Computed values

With rSCAN, we obtain for tetragonal SnSi5 (100) (space group I-4m2) (H-capped slab of thickness 7.9 Å) a theoretical energy band gap of 1.0 eV.
With LDA, we obtain for orthorhombic ordered Hf0.5Zr0.5Si (010) (space group Pmc21) (5.2 Å slab) an electronic density of states near the Fermi level (within about 0.2 eV) of 1.028 states/eV per atom.
With PBEsol, we obtain for ilmenite cadmium metastannate (0001) (space group R-3) (15.0 Å slab) a VBM depth below vacuum of 6.4 eV.
As measured, the (110) surface of Ta (Im-3m) has a work function of 4.8 eV (bcc, (110) face). Calculations on bcc tantalum metal (110) (20.9 Å slab) with PBEsol yield a work function of 4.8 eV.
With PBEsol, we obtain for L12-ordered Fe3Pt (111) (4.2 Å slab) a net magnetic moment μ of 2.2 μB/atom.
With r2SCAN+rVV10, we obtain for orthorhombic TiIrSi2 (010) (space group Pmc21) (14.0 Å slab) a work function of 4.8 eV.
With PBEsol, we obtain for Zr substituting for Ta in ScTaC2 (space group R-3m) (1 in 7) a lattice constant a of 3.190 Å, a length of lattice vector c of 15.80 Å, an average bond length at the dopant site (6 nearest neighbors) of 2.272 Å and a relative variation of the volume per atom of 1.252 %.
Calculations on a neutral scandium-on-copper antisite defect in tetragonal ScZrCu2 (space group P4/mmm) (32 atoms per supercell, pure elements as reference) with PBEsol yield a ΔEf of 1.4 eV.
Calculations on orthorhombic Li2AgCl3 (010) (space group Immm) (10.5 Å slab) with HSE06 yield an electron affinity of 2.2 eV.
Calculations on rhombohedral ordered Sc0.75In0.25N (space group R-3m) with PBEsol yield a lattice constant a of 3.207 Å, a length of lattice vector c of 31.10 Å, a crystal density of 5.499 g cm⁻³, an average nearest-neighbor distance ⟨dNN⟩ of 2.246 Å and an average distance from In to its 6 nearest neighbors of 2.305 Å.
Calculations on B19 TiAu (110) (space group Pmma) (3.6 Å slab) with r2SCAN yield an electronic density of states near the Fermi level (within about 0.2 eV) of 0.788 states/eV per atom, a spin polarization near the Fermi level of 32.90 % and a maximum spin magnetic moment on a single atom of 1.226 Bohr magnetons.
Calculations on a slab model of the (001) surface of tantalum disilicide (around 9 Å in thickness) with PBE yield an electronic density of states near the Fermi level (within about 0.2 eV) of 0.800 states/eV per atom.
With PBE, we obtain for orthorhombic Hf3Zr2Sn (space group Pmm2) an electronic density of states near the Fermi level (within about 0.4 eV) of 0.935 states/eV per atom.
Calculations on orthorhombic Ni2GaAs (100) (space group Pmn21) (6.9 Å slab) with PBEsol yield a work function of 4.7 eV.
Calculations on orthorhombic CdZnSnO4 (space group Pmma) with PBE+D3(BJ) yield an average volume per atom of 13 Å³/atom.
Calculations on Br substituting for S (4-fold site) in Nb4MnC2S4 (space group P2/m) (25% Br) with PBEsol yield a lattice constant a of 5.754 Å, a unit-cell parameter b of 3.292 Å, a length of lattice vector c of 9.068 Å, an average bond length at the dopant site (4 nearest neighbors) of 2.765 Å and a relative variation of the volume per atom of 8.926 %.
Calculations on hexagonal AgIn (11-20) (space group P-6m2) (9.5 Å slab) with LDA (remark: doubtful) yield an electronic density of states near the Fermi level (within about 0.2 eV) of 0.323 states/eV per atom.
Calculations on the (001) surface of ZrAs2 (space group Pnma) (13.5 Å film) with PBE (remark: doubtful: it includes the strain energy of another functional's geometry) yield a surface energy σ of 1.3 J m⁻².
Calculations on a freestanding sheet of monoclinic VSnSe4 (space group P2/m) (2 ML) with PBE+D3(BJ) yield a work function of 5.4 eV.
Calculations on SnSiGe2 (space group Cm) with r2SCAN yield a G_Hill of 47.92 GPa, a Young's modulus E in the Hill approximation of 116.2 GPa, a Poisson's ratio νH in the Hill approximation of 0.213, an empirical-model Hv of 7.236 GPa, a speed of sound (longitudinal, polycrystalline) of 5.174 km/s and a vt (polycrystal) of 3.126 km/s.
Calculations on tetragonal titanium orthosilicate (space group I41md) with revPBE yield a mh* (harmonic average over directions) of 1.687 m0.
With PBE, we obtain for hafnium replacing zirconium (site 2 of 2) in hexagonal Zr3MoN4 (space group P-6m2) (substitution level 1/12) an electronic density of states near the Fermi level (within about 0.4 eV) of 0.529 states/eV per atom.
Experiment gives TaC (phase not stated) a mean surface energy of 1.29 J/m² (1373 K). With PBEsol, we obtain for the (110) surface of TaC (space group F-43m) (10.2 Å film) a surface energy σ of 2.5 J m⁻².
With r2SCAN, we obtain for orthorhombic In2GaN2As (space group Imm2) a theoretical energy band gap of 0.0 eV.
Calculations on a sheet of 1T-PtSe2 (space group P-3m1) (5 layers) with LDA yield a work function of 5.0 eV.
With PBE, we obtain for a neutral oxygen monovacancy (site 1 of 4) in trigonal ordered Cd0.25Zn0.75O (space group P3m1) (32-atom host supercell) an average outward relaxation of the first-neighbor shell around the defect of -0.126 Å and a largest displacement of a host atom of 0.309 Å.
Calculations on In3AsP2 (space group P4mm) with PBE yield a ΔHf of 0.0 eV per atom.
Calculations on the neutral fluorine interstitial in 2H-silicon carbide (48-atom cell, Si-rich growth conditions) with PBE (remark: doubtful: it includes the strain energy of another functional's geometry) yield a ΔEf of 2.3 eV.
In the lab, CuAlCr4S8 (orthorhombic distorted breathing pyrochlore, Imm2) shows an ordered moment of 2.2 μB (for Cr, 2 K, powder neutron diffraction). Calculations on tetragonal CuAlCr4S8 (space group I-4m2) with PBE yield a maximum spin magnetic moment on a single atom of 2.899 Bohr magnetons.
Calculations on a neutral oxygen monovacancy (site 2 of 4) in monoclinic CdZn6O7 (space group C2/m) (42 atoms per supercell, pure elements as reference) with SevenNet-0 (machine-learned potential) yield a ΔEf of 3.8 eV.
Calculations on germanium replacing boron in tetragonal boron thiophosphate (space group I-4) (substitution level 1/5) with r2SCAN yield a net μ_spin per cell of 0.999 Bohr magnetons and a maximum spin magnetic moment on a single atom of 0.184 Bohr magnetons.
With BLYP, we obtain for trigonal lanthanum yttrium oxide (space group P3m1) a theoretical energy band gap of 4.1 eV.